Calculated properties

Task: estimate the PBEsol result for a (110) film of MgSc2Al (about 7 Å thick, with Ag for the outermost Mg).
Answer: calculated E<sub>gap</sub> 0.0 eV

Task: estimate the PBEsol result for the (110) surface of Heusler TiCo2Sn (Fm-3m) (8.5 Å film).
Answer: ⟨d<sub>NN</sub>⟩ 2.446 Å, slab thickness between the outermost nuclei 6.865 Å and separation of the closest pair of atoms 2.354 Å

Task: estimate the r2SCAN result for a 2D sheet of Ge<sub>2</sub>Sc<sub>2</sub>Se<sub>5</sub> (P-3m1, No. 164) (thickness of 2 layers).
Answer: electron affinity χ 4.9 eV

Q: What does HSE06@PBE give for the (100) surface of RbGaF<sub>4</sub> (I-4m2, No. 119) (t<sub>film</sub> = 14.8 Å)?
A: The electron affinity χ is 3.2 eV.

As measured, bulk KBiS2 (alloy, Fm-3m) has a band gap of 1.23 eV (diffuse reflectance).
Q: What does PBEsol give for the (11-20) surface of β-potassium bismuth sulfide (t<sub>film</sub> = 10.4 Å)?
A: The calculated direct band gap is 1.140 eV.

Q: What does PBE give for Pt<sub>6</sub>Si<sub>3</sub>Ge (C2/m, No. 12)?
A: The enthalpy of formation is -0.6 eV/atom.

Q: What does PBEsol give for BaPd<sub>2</sub>SbBi (Pmm2, No. 25)?
A: The DOS within ~0.4 eV of E<sub>F</sub> is 0.529 states/eV per atom.

Q: What does PBE give for the (111) surface of SrH2 (Fm-3m) (16.9 Å film)?
A: The ionization potential (IP) is 4.0 eV.

Task: estimate the PBE result for an Ag<sub>Mg</sub> center in Mg<sub>2</sub>Zn<sub>3</sub>O<sub>5</sub> (Imm2, No. 44) (1 in every 6 substituted).
Answer: cell spin magnetic moment 1 Bohr magnetons and maximum local spin moment 0.279 Bohr magnetons

Q: What does r2SCAN give for an As<sub>Te</sub> center (next to 3 Cd and 1 Mg) in MgCdTe<sub>2</sub> (P3m1, No. 156) (1 in every 18 substituted) (remark: doubtful)?
A: The cell spin magnetic moment is 0.498 Bohr magnetons and the maximum local spin moment is 0.090 Bohr magnetons.

Task: estimate the r2SCAN result for a Sb<sub>Nb</sub> center in TaNb<sub>2</sub>C<sub>3</sub> (P-3m1, No. 164) (1 in every 8 substituted).
Answer: DOS within ~0.4 eV of E<sub>F</sub> 0.293 states/eV per atom

Task: estimate the PET-OMat-S (machine-learned potential) result for the (001) surface of MoPt2-type VPt<sub>2</sub> (t<sub>film</sub> = 4.2 Å).
Answer: surface energy σ 2.2 J m⁻²

Task: estimate the PBE result for the (111) surface of cuprite cuprous oxide (t<sub>film</sub> = 7.5 Å).
Answer: ⟨d<sub>NN</sub>⟩ 1.869 Å, slab thickness between the outermost nuclei 6.301 Å and separation of the closest pair of atoms 1.850 Å

Q: What does LDA give for the (11-20) surface of AgInSSe (R3m, No. 160) (t<sub>film</sub> = 7.7 Å)?
A: The ionization potential (IP) is 5.6 eV.

Q: What does PBE give for NaAuCu<sub>2</sub>Hg<sub>2</sub>I<sub>8</sub> (F222, No. 22)?
A: The volume is 39 Å3/atom.

Task: estimate the PBE result for a neutral V<sub>Zn</sub> center (site 2 of 2) in MnZn<sub>3</sub> (P4/mmm, No. 123) (32-atom cell, Zn-rich growth conditions).
Answer: formation energy 1.0 eV

Task: estimate the MACE-MPA-0+D3(BJ) (machine-learned potential) result for ZnScAlO<sub>4</sub> (Imma, No. 74).
Answer: enthalpy of formation -2.9 eV/atom

Experiment gives bulk SiO2 (P42/mnm) an optical gap of 8.75 eV (single crystal, 290 K, optical absorption threshold).
Q: What does HSE06 give for the (001) surface of stishovite (silica) (P4<sub>2</sub>/mnm, No. 136) (t<sub>film</sub> = 4.0 Å)?
A: The calculated E<sub>gap</sub> is 3.9 eV.

Q: What does PBE give for TiWCN (P3m1, No. 156)?
A: The magnetic moment is 0.2 μB per atom.

Task: estimate the PBEsol result for the (11-20) surface of PbSnSeTe (R3m, No. 160) (t<sub>film</sub> = 8.9 Å).
Answer: ionization potential (IP) 4.7 eV

Experiment gives GdPtBi (F-43m) an ordered moment of 7.6 μB (half-Heusler (MgAgAs type), for Gd, 0 K, neutron powder diffraction).
Task: estimate the PBE result for half-Heusler GdPtBi.
Answer: maximum local spin moment 6.951 Bohr magnetons

In the lab, SrRuO3 (Pnma) shows a band gap of 0 eV (a metal, no gap).
Task: estimate the HSE06 result for SRO (SrRuO<sub>3</sub>) (I4/mcm, No. 140).
Answer: calculated E<sub>gap</sub> 0.0 eV

Q: What does Stillinger-Weber (force field) give for CdHgZnTe<sub>3</sub> (Imm2, No. 44)?
A: The K<sub>0</sub> is 46 GPa.

Q: What does PBE give for an In<sub>Sn</sub> center in ζ′-Au<sub>5</sub>Sn (1 in every 4 substituted) (remark: doubtful)?
A: The DOS within ~0.4 eV of E<sub>F</sub> is 0.303 states/eV per atom.

In the lab, CuTaS3 (Pnma) shows an optical gap of 1.0 eV (roughly, at an unstated temperature, by diffuse reflectance, on a powder).
Q: What does HSE06 give for the (001) surface of CuTaS<sub>3</sub> (Pnma, No. 62) (t<sub>film</sub> = 5.8 Å)?
A: The calculated direct band gap is 1.296 eV.

Task: estimate the PBEsol result for Ga<sub>2</sub>YAl<sub>2</sub>N<sub>5</sub> (Cm, No. 8).
Answer: harmonic mean of the directional hole effective masses 0.647 m0

Task: estimate the AM05 result for Ge<sub>6</sub>STe<sub>5</sub> (P1, No. 1).
Answer: calculated largest gap near E<sub>F</sub> 0.444 eV and calculated HOMO-LUMO energy gap ΔE<sub>HL</sub> 0.444 eV

Q: What does PBEsol give for a film with its surfaces parallel to the (10-10) planes of PtPb (~11 Å thick)?
A: The calculated E<sub>gap</sub> is 0.0 eV.

Task: estimate the SevenNet-l3i5 (machine-learned potential) result for a neutral V<sub>N</sub> center in δ′-niobium nitride (P6<sub>3</sub>/mmc, No. 194) (36-atom cell, N-rich growth conditions).
Answer: formation energy 1.9 eV

Task: estimate the PBE+D3(BJ) result for a 2D sheet of LaNbN<sub>2</sub>Cl<sub>2</sub> (R3m, No. 160) (thickness of 2 layers).
Answer: energy of cleavage 0.3 J m⁻²

Task: estimate the PBEsol result for Fe substituting for Co in CoPt2Ni (Cmmm) (25% Fe).
Answer: lattice parameter a 5.350 Å, cell parameter along the b axis 14.50 Å, cell parameter along the c axis 2.675 Å, mean dopant-site bond length (CN = 12) 2.642 Å and per-atom volume change ΔV/V<sub>0</sub> 0.510 %

Q: What does SevenNet-l3i5 (machine-learned potential) give for KScO<sub>2</sub> (R-3m, No. 166)?
A: The volume is 14 Å3/atom.